Within DFT-PBEsol, SrCaS$_4$ (space group P4/nbm, #125) is found to have a bulk modulus of 58 GPa.
Within DFT-HSE06, a (010) surface slab of MgTe (magnesium telluride) (about 14 Å thick, with Se for the outermost Te) is found to have a calculated band gap of 2.86 eV.
Within DFT-HSE06, the (001) surface plane of La$_3$PSe$_2$ (space group Immm, #71) (12.8 Å film) is found to have a calculated band gap of 0.00 eV.
Cs$_2$HfCl$_5$I (space group I4mm, #107) was studied in DFT-PBEsol, where its atomic volume equals 33.4 Å³ per atom.
Within DFT-PBEsol, Y substituting for Cr in A15 Cr3Rh (space group Pm-3n) (1 in 24) (remark: doubtful) is found to have a DOS within ~0.4 eV of E$_F$ of 1.402 states/eV per atom, a spin polarization around the Fermi energy of 0.54 %, a total spin magnetic moment of the cell of 2.192 μB and a maximum local spin moment of 0.893 μB.
Within PBEsol+DMFT, Ba$_2$NiH$_4$ (space group I4/mmm, #139) is found to have a largest screened d-shell local moment in the paramagnetic phase of 0.018 μB and a largest instantaneous d-electron local moment of 0.826 μB.
Within DFT-PBEsol, a neutral lithium vacancy (VLi) in Li$_2$UN$_2$ (space group P-3m1, #164) (30-atom cell, from the pure elements) is found to have a defect formation enthalpy ΔH$_f$ of -0.01 eV.
K2TlPO4 (space group I-42m) was studied in MS0, where its E$_f$ equals -2.03 eV per atom.
Within MS0, a neutral molybdenum vacancy (VMo) (next to 6 S) in a sheet of Mo$_3$S$_5$Te (27-atom cell) (remark: doubtful) is found to have a work function Φ of 4.94 eV.
The (001) surface of BaTiS4 (space group C2/c) (13.9 Å film) was studied in DFT-HSE06, where its surface energy σ equals 0.25 J/m2.
Within optB88-vdW, Ca$_2$Cu$_4$PtGe$_3$ (space group P-4m2, #115) is found to have a DOS within ~0.4 eV of E$_F$ of 0.392 states/eV per atom.
Cs$_4$CdHgTe$_4$ (space group I222, #23) was studied in PBEsol+D3, where its electron effective mass m* equals 0.23 m₀.
Lu substituting for Ba in cubic BaF2 (space group Fm-3m) (1 in 8) was studied in r2SCAN+D3(BJ), where its calculated largest eigenvalue gap in the neighborhood of the Fermi level equals 5.763 eV and its calculated energy separation between the highest filled and lowest empty states equals 0.571 eV. As measured, undoped BaF2 (Fm-3m) has a band gap of 10.5 eV.
Within DFT-HSE06, the (110) surface plane of Ag$_2$Cu$_3$Al (space group P2/m, #10) (9.4 Å film) is found to have a DOS within ~0.2 eV of E$_F$ of 0.266 states/eV per atom.
Within DFT-HSE06, the (11-20) surface plane of PrAlH$_6$ (space group R-3m, #166) (12.6 Å film) is found to have a maximum local spin moment of 1.901 μB.
Within DFT-PBEsol, a cobalt-on-gallium substitution (CoGa) in Zn$_3$GaO$_4$ (space group I-42m, #121) (1 in 4) is found to have a substitutional energy of 1.45 eV.